{"formula": "BaRhIrSb2", "sg": "I-4m2", "xc": "r²SCAN+rVV10", "magnetization M [μB per atom]": 0.0}
{"formula": "Y3PtTeBr2", "sg": "R3m", "xc": "optB86b-vdW", "ρ [g/cm³]": 6.35, "decomposition energy (negative if stable) [meV/atom]": 39, "total DOS at the Fermi energy [per eV per atom]": 0.64}
{"formula": "Nd2Ta2O7Cl2", "sg": "C2/m", "xc": "r²SCAN", "V/N [Å3/atom]": 15}
{"formula": "Ba2Pd2Al", "sg": "Fdd2", "xc": "r²SCAN", "calculated VBM–CBM gap [eV]": 0.0}
{"formula": "HF + O=C(O)C(F)F (270 °C, 15000 Pa)", "xc": "B3LYP-D3(BJ) saddle energies with OrbMol vibrations in Eyring rates", "remark": "the pressure is the additive's, beside 1,000 Pa of HF", "fraction of the nitride etch rate due to the additive": 0.93, "log₁₀[ER_nitride/(nm/min)]": -1.55, "log₁₀ S (selectivity for nitride)": 3.73}
{"formula": "Ba4Bi2Te", "sg": "I-42d", "xc": "r²SCAN+rVV10", "magnetization M [μB per atom]": 0.0}
{"formula": "NaScO2", "sg": "C2/c", "xc": "r²SCAN", "calculated smallest direct band-gap energy E_g,dir [eV]": 4.40}
{"formula": "Sn in strained Al36Ga10B2N48 (ε = −1.5%)", "xc": "VASP (PBEsol, Makov-Payne)", "energy depth of the (+/−) defect level [eV]": 0.124, "U parameter of the defect centre [eV]": 0.0930, "optical ionisation energy [eV]": 1.09}
{"formula": "fluorite-type lead dioxide", "xc": "r²SCAN+rVV10", "calculated VBM–CBM gap [eV]": 0.0, "experimental value": "PbO2 (β, P42/mnm): optical gap 1.7 eV"}
{"formula": "TaAsS2", "sg": "R-3m", "xc": "r²SCAN+rVV10", "formation energy per atom [eV per atom]": -0.9}
{"formula": "SbAsSe3", "sg": "P21/c", "xc": "r²SCAN+rVV10", "magnetization M [μB per atom]": 0.0}
{"formula": "SrSbF5", "sg": "Pbcm", "xc": "r²SCAN+rVV10", "V/N [Å3/atom]": 15, "experimental value": "volume 15.55 Å³/atom (diffraction)"}
{"formula": "BaZnF4 (barium zinc fluoride)", "sg": "Cmc21", "xc": "r²SCAN+U, scaled to measurement", "photoluminescence (PL) emission energy of divalent manganese from r2SCAN with a Hubbard U correction [eV]": 1.87}
{"formula": "AuOF", "sg": "C2/c", "xc": "r²SCAN+D4", "formation energy per atom [eV per atom]": -0.6}
{"formula": "Hg(BF4)F", "sg": "C2/c", "xc": "r²SCAN", "magnetization M [μB per atom]": 0.0}
{"formula": "SiGe on −1.6%-strained Si2Ge5Sn", "xc": "GGA-PBEsol", "magnitude of the barrier-layer strain ε_b [%]": 1.38}
{"formula": "BCl3 (100 °C)", "xc": "B3LYP-D3(BJ)", "TS energy on the oxide surface [eV]": 0.34, "reaction energy (oxide surface) [eV]": -0.72}
{"formula": "LiRaPt2Al2", "sg": "P-3m1", "xc": "r²SCAN+rVV10", "magnetization M [μB per atom]": 0.0}
{"formula": "TlBiCl6", "sg": "C2/m", "xc": "a fit to the RPA's screening (on r²SCAN's bands)", "screening wave vector [Å⁻¹]": 1.19}
{"formula": "CrB-type ZrAl", "sg": "Cmcm", "case": "He(i) center", "xc": "DFT-LDA", "He–host binding energy for a single guest atom [eV]": -1.78, "volume occupied by a single inserted He atom [Å3]": 3.6, "change in total magnetization of the cell upon insertion of one He atom [Bohr magnetons]": 0.00}
{"formula": "Rb2O2 (rubidium peroxide)", "sg": "Immm", "xc": "r²SCAN", "ρ [g/cm³]": 3.80, "decomposition energy (negative if stable) [meV/atom]": -99, "E_coh [eV per atom]": 2.91, "experimental value": "density 3.8 g/cm³ (orthorhombic, 298 K)"}
{"formula": "LiZnInO3", "sg": "Imm2", "xc": "HSE", "calculated smallest direct band-gap energy E_g,dir [eV]": 3.56}
{"formula": "CaThIr", "sg": "Pnma", "xc": "r²SCAN+rVV10", "formation energy per atom [eV per atom]": -0.6}
{"formula": "BaRu2Ge2", "sg": "I4/mmm", "xc": "GGA-PBE", "magnetization M [μB per atom]": 0.0}
{"formula": "Hg4OF6", "sg": "P42/nmc", "xc": "r²SCAN", "formation energy per atom [eV per atom]": -1.4}
{"formula": "IrPtSi3", "sg": "Pnma", "case": "(201) surface plane", "xc": "r²SCAN", "surface energy σ [J/m^2]": 1.8}
{"formula": "cubic Laves phase SrPd2", "sg": "Fd-3m", "case": "(331) surface plane", "xc": "r²SCAN", "work function Φ [eV]": 3.0}
{"formula": "20-µm-thick wurtzite BP drift layer doped at 2×10¹⁵ cm⁻³", "xc": "Quantum ESPRESSO (PBE)", "breakdown voltage V_B [V]": 855, "peak E-field at breakdown [MV/cm]": 0.828, "field for an electron ionization rate of 10⁴ cm⁻¹ [MV/cm]": 1.13}
{"formula": "SrYAsS", "sg": "R3m", "case": "(10-14) surface", "xc": "r²SCAN", "surface energy σ [J/m^2]": 0.6}
{"formula": "CrOF", "sg": "Pmmn", "xc": "r²SCAN+U+rVV10", "magnetization M [μB per atom]": 0.0}
{"formula": "BaSi2O5", "sg": "Pmn21", "xc": "r²SCAN with spin-orbit coupling, ΔSCF scaled to measurement", "Pb²⁺ ¹S₀ → ³P₁ (A band) absorption energy [eV]": 5.25}
{"formula": "Nb2Ni3Pt10", "sg": "C2/m", "case": "(001) surface plane, no spin", "xc": "GGA-PBE", "work function Φ [eV]": 5.3}